Simulation summary

As measured, CuCl (F-43m) has a shear modulus of 8.9 GPa, a Young's modulus of 24.8 GPa, a C11 of 45.4 GPa (cubic, single crystal, 298 K), a C12 of 36.3 GPa (single crystal, 300 K), a C44 of 13.6 GPa (single crystal, 300 K) and a Poisson's ratio of 0.396 (zincblende, Hill average from single-crystal stiffnesses, ultrasonic pulse).
Q: What does MACE-MPA-0 (machine-learned potential) give for gamma-copper(I) chloride?
A: The modulus of rigidity (Hill average) is 9.35 GPa, the polycrystalline Young's modulus (Hill) is 25.85 GPa, the C11 is 44.16 GPa, the C12 is 32.70 GPa, the C44 is 12.99 GPa and the polycrystalline Poisson's ratio ν (Hill average) is 0.382.

Q: What does PET-OMat-S (machine-learned potential) give for Heusler Co$_2$MnSi in Fm$\bar{3}$m?
A: The modulus of rigidity (Hill average) is 96.44 GPa, the polycrystalline Young's modulus (Hill) is 250.7 GPa, the C11 is 280.1 GPa, the C12 is 173.3 GPa, the C44 is 143.2 GPa and the polycrystalline Poisson's ratio ν (Hill average) is 0.300.

Task: estimate the rigid-ion Morse (force field) result for MgZnSn$_2$O$_6$ in R3.
Answer: modulus of rigidity (Hill average) 64.32 GPa, polycrystalline Young's modulus (Hill) 168.7 GPa, C11 288.2 GPa, C12 115.1 GPa, C13 81.43 GPa and C33 228.0 GPa

Q: What does DFT (PBE) give for barium peroxide in I4/mmm (at the lattice parameters of SrO$_2$)?
A: The modulus of rigidity (Hill average) is 45.16 GPa, the polycrystalline Young's modulus (Hill) is 122.2 GPa, the C11 is 252.6 GPa, the C12 is 200.1 GPa, the C13 is 51.18 GPa and the C44 is 18.13 GPa.

Task: estimate the vdW-DF-C09 result for barium calcium tungstate in I4/m.
Answer: modulus of rigidity (Hill average) 51.34 GPa, polycrystalline Young's modulus (Hill) 135.3 GPa, C11 207.9 GPa, C12 82.72 GPa and C13 73.31 GPa

Task: estimate the DFT (PBEsol) result for BaTi$_2$SnO$_6$ in Fm$\bar{3}$m.
Answer: modulus of rigidity (Hill average) 105.0 GPa, polycrystalline Young's modulus (Hill) 264.8 GPa, C11 314.9 GPa, C12 120.0 GPa and C44 110.3 GPa

Q: What does PET-OMat-S (machine-learned potential) give for Ti$_4$SiN$_3$ in P6$_3$/mmc?
A: The modulus of rigidity (Hill average) is 127.5 GPa, the polycrystalline Young's modulus (Hill) is 320.8 GPa, the C11 is 368.7 GPa, the C12 is 134.4 GPa, the C13 is 154.1 GPa and the C33 is 362.2 GPa.

Task: estimate the DFT (PBE) result for Sn$_2$Ge$_2$SSe$_3$ in R$\bar{3}$m.
Answer: modulus of rigidity (Hill average) 36.11 GPa, polycrystalline Young's modulus (Hill) 88.60 GPa, C11 97.31 GPa, C12 25.02 GPa, C13 38.28 GPa and C33 88.92 GPa